First-principles data

According to r²SCAN, Ti2InS4 in Fd-3m, cubic has a formation energy of -1.30 eV/atom. At the r²SCAN level, the (100) face of InCdPd2Co2Sc2 in P4mm, tetragonal shows a surface energy of 1.49 J/m2. At the r²SCAN level, TiCa3O5 in Immm, orthorhombic (no spin) shows a density of 3.54 g/cm³ and a cohesive energy of 6.03 eV/atom. At the r2SCAN+U+rVV10 level, iron(III) tantalate (FeTaO4) in C2/m, monoclinic shows a magnetic moment of 0.00 μB/atom. At the r²SCAN level, Ca4LiB3N6 in Im-3m, cubic shows a volume of 12.7 Å³/atom. Experimentally, it has a volume of 12.86 Å³/atom (diffraction). At the r2SCAN+U level, Fe3Li5O8 in C222, orthorhombic shows a volume of 8.6 Å³/atom. At the r2SCANh level, Nb2CrO6 in P42/mnm, tetragonal shows a formation energy of -2.77 eV/atom. According to r2SCAN+U, CoBiSrSbO6 in Pc, monoclinic has a density of 7.37 g/cm³ and an energy above competing phases of 13 meV/atom.